Simulation summary

perovskite CaNiH3 by DFT-PBEsol → lattice parameter a 3.482 Å [lab value: a = 3.551 Å (diffraction)]
Ga2AlN3 (space group P3m1, trigonal), (11-20) face, 6.4 Å film by DFT-HSE06 → theoretical smallest direct gap 3.059 eV [lab value: Ga2AlN3 (alloy, P63mc): band gap 4.09 eV (film, photoluminescence peak)]
SrHfZn2 (space group P4/mmm, tetragonal), (110) face, 7.4 Å film by DFT-PBE → electronic density of states near the Fermi level (within about 0.2 eV) 0.858 states/eV per atom
Sc5InN6 (space group C2/m, monoclinic), (100) face, 6.8 Å film by DFT-HSE06 → theoretical electronic band gap 1.93 eV
Ni6CuAu5 (space group Pmm2) by DFT-PBEsol (remark: doubtful) → magnetization M 0.16 Bohr magnetons per atom
Nb2S5 (space group Pmmn) by DFT (LDA) → lattice parameter a 4.570 Å, lattice parameter b 15.01 Å, cell length c 4.977 Å, density ρ 3.366 g/cm³, average distance from each atom to its closest neighbor 2.249 Å, shortest interatomic distance 2.142 Å
zinc-blende boron phosphide, (110) face, 20.9 Å film by MACE-MPA-0 (machine-learned potential) → E_surf 1.70 J/m^2
Nb3SnS8, 2D sheet by DFT-PBE (remark: doubtful: it includes the strain energy of another functional's geometry) → ΔE_f -0.80 eV per atom